{"compound": "Li2TiCl6 (lithium titanium chloride)", "space_group": "R-3, no. 148", "method": "r2SCAN+rVV10", "E_form [eV per atom]": -2.00}
{"compound": "ZrTaN3 (zirconium tantalum nitride)", "space_group": "Pnma, no. 62", "method": "DFT (r2SCAN)", "E_form [eV per atom]": -1.45}
{"compound": "LiBe2BO3F2", "space_group": "Cc, no. 9", "method": "DFT (r2SCAN)", "E_form [eV per atom]": -3.00}
{"compound": "Ca2La6O9 (calcium lanthanum oxide)", "space_group": "P-3m1, no. 164", "method": "DFT (r2SCAN)", "E_form [eV per atom]": -3.21}
{"compound": "FeIrF6", "space_group": "R-3", "method": "DFT (r2SCAN)", "E_form [eV per atom]": -2.07}
{"compound": "Li2CuO2", "space_group": "Immm", "method": "DFT (r2SCAN)", "E_form [eV per atom]": -1.55, "experiment": "formation enthalpy = -780.6 kJ/mol (powder, 298 K, HCl solution calorimetry at room temperature)"}
{"compound": "Pb2SeS", "space_group": "R-3m, no. 166", "method": "r2SCAN+rVV10", "E_form [eV per atom]": -0.67}
{"compound": "KB2C", "space_group": "I4/mmm, no. 139", "method": "DFT (r2SCAN)", "E_form [eV per atom]": 0.07}